Computed values

According to PET-OMat-S (machine-learned potential), trigonal Co-Ni-Cu-Al compound CoNiCuAl2 [P3m1, no. 156] has a Hill shear modulus of 55.09 GPa, a VRH-averaged elastic modulus E of 145.6 GPa, an elastic modulus C11 of 217.9 GPa, an elastic modulus C12 of 110.4 GPa, an elastic modulus C13 of 75.24 GPa and an elastic modulus C33 of 265.8 GPa. At the DFT-HSE06 level, Au substituting for Zn (site 1 of 3) in tetragonal Sr-Zn compound SrZn11 [I41/amd, no. 141] (1 in 22) shows a ΔE_sub of -0.65 eV. According to MACE-MPA-0 (machine-learned potential), SiSe2 [I-42d] has a Hill shear modulus of 14.45 GPa, a VRH-averaged elastic modulus E of 35.84 GPa, an elastic modulus C11 of 42.32 GPa, an elastic modulus C12 of 1.82 GPa, an elastic modulus C13 of 21.26 GPa and an elastic modulus C33 of 41.24 GPa. According to r2SCAN+D3(BJ), the (100) surface of Na2UO4 [Pbam] (11.4 Å film) has a VBM depth below vacuum of 5.99 eV. At the DFT-HSE06 level, a (111) slab of Ir-Rh compound Ir3Rh (about 9 Å thick) shows a workfunction of 5.47 eV. According to DFT-r2SCAN, a neutral Ga vacancy (next to 2 As, 1 P and 1 Sb) in monoclinic Ga6PAs4Sb [Pm, no. 6] (24-atom cell, from the pure elements) (remark: doubtful) has a formation enthalpy of 2.96 eV. At the WC level, Heusler Mn2VAl [Fm-3m] (remark: doubtful) shows a magnetic moment per atom of 0.49 Bohr magnetons per atom. Experimentally, it has a saturation moment per atom of 0.475 μB (4.2 K, magnetisation). According to HSE12, the (100) surface of Nb2W8Mo [C2/m] (15.6 Å film) has a calculated band-gap energy of 0.00 eV. According to DFT-r2SCAN, tetragonal Ta5B2Ge [I4/mcm, no. 140] has a near-Fermi-level density of states (DOS, window half-width ≈ 0.4 eV) of 0.311 states/eV per atom. According to vdW-DF2, Hf2Ti3Rh [R-3m] has a near-Fermi-level density of states (DOS, window half-width ≈ 0.4 eV) of 1.385 states/eV per atom. According to DFT-PBEsol, the tetragonal silver cadmium gallium sulfide AgCd2GaS4 (100) surface [I-42m, no. 121] (14.4 Å film) has a VBM depth below vacuum of 6.28 eV. According to WC, Cr substituting for Mo in monoclinic lanthanum molybdenum oxide La2MoO6 [P21/c, no. 14] (1 in 4) (remark: doubtful: it includes the strain energy of another functional's geometry) has a ΔE_sub of 1.82 eV. At the DFT-HSE06 level, orthorhombic CaHF [Pmc21, no. 26] shows a mean H–neighbor distance (3 nearest neighbors) of 2.348 Å. At the DFT-PBEsol level, the tetragonal rhodium zinc germanide Rh2ZnGe (110) surface [P4/mmm, no. 123] (6.4 Å film) shows a near-Fermi-level density of states (DOS, window half-width ≈ 0.2 eV) of 0.504 states/eV per atom. At the DFT-HSE06 level, the rhombohedral yttrium indium phosphide Y2InP (11-20) surface [R-3m, no. 166] (7.7 Å film) (remark: doubtful: it includes the strain energy of another functional's geometry) shows a specific surface energy of 1.18 J/m². At the rev-vdW-DF2 level, Bi substituting for Sn in monoclinic hafnium tin sulfide HfSnS4 [C2/m, no. 12] (1 in 6) (remark: doubtful: it includes the strain energy of another functional's geometry) shows a ΔE_sub of 0.49 eV.